Computed values

Calculations on CsK3I2Br2 (I4/mmm) with PBEsol+D3(BJ) yield an atomic volume of 40.7 Å^3/atom.

Calculations on a Hg atom occupying a Zn lattice site (HgZn) in CsCl-type ZnY (1/16 substitution) with MACE-MPA-0 (machine-learned potential) yield a substitutional energy of -0.25 eV.

Calculations on an ultrathin sheet of TiSSe (P3m1, no. 156) (3 layers thick) with vdW-DF2 (remark: doubtful) yield a work function Φ of 5.70 eV.

Calculations on the neutral Nb vacancy (VNb) in NbTi2HfN4 (Pmm2, no. 25) (32 atoms per supercell) with DFT-PBEsol yield a N(E) within ~0.4 eV of EF of 0.375 states/eV per atom.

Calculations on AgCo(11-20) (P-6m2, no. 187) (film thickness 8.1 Å) with PET-OMat-S (machine-learned potential) yield a γ_surf of 0.85 J/m².

With DFT-PBEsol, we obtain for the (010) face of sinoite (disilicon dinitride oxide) (film thickness 11.1 Å) (remark: doubtful: it includes the strain energy of another functional's geometry) a γ_surf of 2.16 J/m².

With DFT-PBEsol, we obtain for PdCs2F6 (Fm-3m, no. 225) a static dielectric constant κ of 5.7.

Calculations on the neutral H interstitial (H(i)) in rock-salt rubidium bromide (Fm-3m, no. 225) (32 atoms per supercell) with DFT-PBEsol yield a largest host-atom relaxation distance of 0.004 Å.

Calculations on a sheet of BP with DFT (LDA) yield an average two-dimensional elastic modulus E2D of 140.6 N/m.

With DFT-r2SCAN, we obtain for FeSi-type osmium monosilicide(001) (film thickness 11.9 Å) (remark: doubtful: it includes the strain energy of another functional's geometry) a γ_surf of 2.95 J/m².

With DFT-PBE, we obtain for WTaS3Se (P3m1) a N(E) within ~0.4 eV of EF of 0.358 states/eV per atom.

With rVV10, we obtain for a neutral Pb vacancy in rucklidgeite (PbBi2Te4) (R-3m) (28-atom cell, from the pure elements) a defect formation energy of 1.99 eV.

With optB88-vdW, we obtain for Ag3In(100) (I4/mmm, no. 139) (film thickness 8.4 Å) a γ_surf of 1.02 J/m².

Calculations on NiPtSi (I-4m2, no. 119) with AM05 yield a N(E) within ~0.2 eV of EF of 0.516 states/eV per atom and a mean Fermi velocity ⟨vF⟩ of 5.520 10⁵ m/s.

With DFT-r2SCAN, we obtain for a Ge atom occupying a P lattice site (GeP) in HgNa4P2 (R-3m, no. 166) (1/8 substitution) a unit-cell parameter a of 4.994 Å, a cell parameter along the c axis of 25.76 Å, an average distance from the dopant site to its nearest neighbor of 2.483 Å and a ΔV/V (per-atom volumes) of 1.506 %.

Calculations on an ultrathin sheet of ordered In0.75Ga0.25Te (Pm, no. 6) (2 layers thick) with PBEsol+D3(BJ) yield a conduction-band effective mass of 0.13 m₀.

Calculations on the (110) surface of YScInN3 (I4mm) (9.4 Å film) with DFT-PBEsol yield a valence band maximum below the vacuum level of 3.74 eV.

Calculations on Cd2SO (P4/mmm, no. 123) with DFT (LDA) yield an atomic volume of 15.8 Å^3/atom.

Calculations on PtHfSi2 (Pmn2_1, no. 31) with DFT-PBE yield a unit-cell parameter a of 4.109 Å, a unit cell dimension b of 5.774 Å, a cell parameter along the c axis of 5.294 Å, a crystal density of 11.36 g/cc, an average nearest-neighbour interatomic distance of 2.597 Å and a closest atom–atom distance of 2.539 Å.

Calculations on neutral antisite Ga on the Cu sublattice (GaCu) in GaZn2CuS4 (I-42m, no. 121) (32 atoms per supercell) with DFT-PBEsol yield a calculated widest DOS gap near the Fermi level EF of 0.470 eV and a calculated energy gap between occupied and unoccupied states of 0.470 eV.

As measured, Cu3Pd (Pm-3m) has a volume of 12.56 Å³/atom (diffraction). Calculations on L12 Cu3Pd (Pm-3m, no. 221) with EAM (force field) yield an atomic volume of 12.7 Å^3/atom.

Calculations on the neutral As self-interstitial (As(i)) in löllingite-type ruthenium diarsenide (supercell of 24 atoms, under ruthenium-rich conditions) with DFT-PBE (remark: doubtful: it includes the strain energy of another functional's geometry) yield a defect formation energy of 6.75 eV.

Calculations on the (111) surface of LuIn3 (Pm-3m) (5.2 Å film) with DFT-PBEsol (remark: doubtful) yield a N(E) within ~0.2 eV of EF of 0.800 states/eV per atom.

Calculations on B2NP(11-20) (R3m, no. 160) (film thickness 7.2 Å) with PW91 (remark: doubtful: it includes the strain energy of another functional's geometry) yield a γ_surf of 0.56 J/m².